Within r²SCAN+U, monoclinic Fe3MnF12 in C2/c, No. 15 is found to have a volume of 12.6 Å3/atom.

triclinic Cu2KCl4F in P-1, No. 2 was studied in r2SCAN, where its volume equals 23.7 Å3/atom.

trigonal Rh2FeMgSc2 in P-3m1, No. 164 was studied in r2SCAN, where its volume equals 16.1 Å3/atom.

Within r2SCAN, ZrW in R-3m is found to have a volume of 19.8 Å3/atom.

Within r2SCAN, ZrNb2Fe4Ni in R3m is found to have a volume of 14.3 Å3/atom.

trigonal ZnV2O6 (zinc metavanadate) in P-3, No. 147 was studied in r²SCAN+U, where its volume equals 10.2 Å3/atom. Experiment gives ZnV2O6 (C2) a volume of 11.07 Å³/atom (diffraction).

Within r2SCAN, monoclinic Ti2Ba2Te5 in Pm, No. 6 is found to have a volume of 34.5 Å3/atom.

tetragonal MoS2 (moly disulfide) in P4_2/nmc, No. 137 was studied in rev-vdW-DF2, where its volume equals 23.3 Å3/atom. Measurements on MoS2 (R3m) find a volume of 17.73 Å³/atom (diffraction).

Within r2SCAN, monoclinic TaCrO4F3 in Cc, No. 9 is found to have a volume of 15.0 Å3/atom.

hexagonal MgSe (magnesium selenide) in P-62m, No. 189 was studied in r2SCAN, where its volume equals 26.7 Å3/atom.

Within r2SCAN, monoclinic TiGa5O4 in C2/m, No. 12 is found to have a volume of 14.5 Å3/atom.

Within r2SCAN, hexagonal Pd2RhCo in P-6m2, No. 187 is found to have a volume of 13.8 Å3/atom.